Task: estimate the r2SCAN+rVV10 result for Hg4TeSeS2 in I-42m.
Answer: proportion of the equilibrium crystal habit covered by {001} faces 11 %

Task: estimate the r2SCAN result for orthorhombic Cu2GeTe2S in Imm2.
Answer: net magnetic moment μ 0.00 μB/atom

Q: What does r2SCAN give for Ag9Au17Te in Imm2?
A: The volume is 17.8 Å3/atom.

Task: estimate the r2SCAN result for tetragonal NiZnAs in P-42m.
Answer: bulk modulus B 121 GPa

Q: What does HSE06 with spin-orbit coupling where it matters, at 300 K give for monoclinic CdAl2Te4 in Pc?
A: The HSE06 hole DOS mass is 0.69 m0.

Task: estimate the r2SCAN+rVV10 result for hexagonal TlHf4Te5 in P-6m2.
Answer: volumetric mass density 10.22 g cm⁻³, energy above the convex hull of competing phases 44 meV per atom, energy of cohesion 4.90 eV/atom and electronic density of states at the Fermi level N(E_F) 0.36 per eV per atom

Task: estimate the r2SCAN result for triclinic VP2O7 in P-1.
Answer: volume 12.5 Å3/atom
As measured, it has a volume of 13.61 Å³/atom (293 K, diffraction).

Task: estimate the r2SCAN result for CuHg2GaS4 in I-4.
Answer: theoretical band gap 0.18 eV

Q: What does r2SCAN give for LiTb6Mg22 in R3m?
A: The volumetric mass density is 3.47 g cm⁻³, the energy above the convex hull of competing phases is 29 meV per atom and the electronic density of states at the Fermi level N(E_F) is 0.63 per eV per atom.

Task: estimate the r2SCAN result for the (120) facet of orthorhombic Ga3TcN4 in Pmn2_1.
Answer: work function Φ 4.93 eV

Task: estimate the r2SCAN result for tetragonal Co8Pt16BP3 in P4/mmm.
Answer: formation energy -0.24 eV/atom

Q: What does r2SCAN give for the (11-21) facet of trigonal ScFeOs2Al2 in P-3m1?
A: The work function Φ is 3.85 eV.

Task: estimate the r2SCAN result for the (0001) surface of BaMo6O12 in R-3 (remark: on (0001), next to Mo).
Answer: activation barrier E_a for dissociative adsorption of H2(g) calculated with the r2SCAN functional 0.51 eV, H2 dissociation barrier relative to the adsorbed molecule at the r2SCAN level 0.60 eV and transition-state (TS) energy for H2 splitting at the r2SCAN level 0.51 eV

Q: What does r2SCAN give for ErCu4Au in F-43m?
A: The formation energy is -0.38 eV/atom.

Q: What does r2SCAN give for Pd2PtSe in Cmcm?
A: The bulk modulus B is 122 GPa.

Q: What does r2SCAN+rVV10 give for orthorhombic NH4GeCl3 in Pna2_1?
A: The formation energy is -0.80 eV/atom.

Q: What does HSE06 give for tetragonal LiSiBO4 in I-4?
A: The theoretical band gap is 8.59 eV.

Task: estimate the HSE06 result for orthorhombic Ge2BrF3 in P2_12_12_1.
Answer: theoretical smallest valence-to-conduction band separation at the same k-point 4.47 eV and theoretical SOC-corrected band gap 4.43 eV

Task: estimate the HSE06 result for Ca5Zn3Ge4O16 in P-1.
Answer: theoretical band gap 4.61 eV

Task: estimate the r2SCAN result for hexagonal RbNa2CaPd6B2 in P6/mmm.
Answer: volume 18.4 Å3/atom

Q: What does r2SCAN give for hexagonal Hf2Nb2C3As in P6_3/mmc?
A: The theoretical band gap is 0.00 eV.

Task: estimate the r2SCAN result for tetragonal Mn2Ir2Au2Al in I4/mmm.
Answer: net magnetic moment μ 0.00 μB/atom

Task: estimate the the study of a defect (r2SCAN+rVV10, against HSE06's band edges) result for a hydrogen interstitial defect in orthorhombic lead sulfide in Cmcm.
Answer: defect formation energy (DFE) with E_F at the center of the band gap, under defect-favoring growth conditions 1.19 eV

Task: estimate the r2SCAN+rVV10 result for hexagonal NaSrSb in P-62m.
Answer: net magnetic moment μ 0.00 μB/atom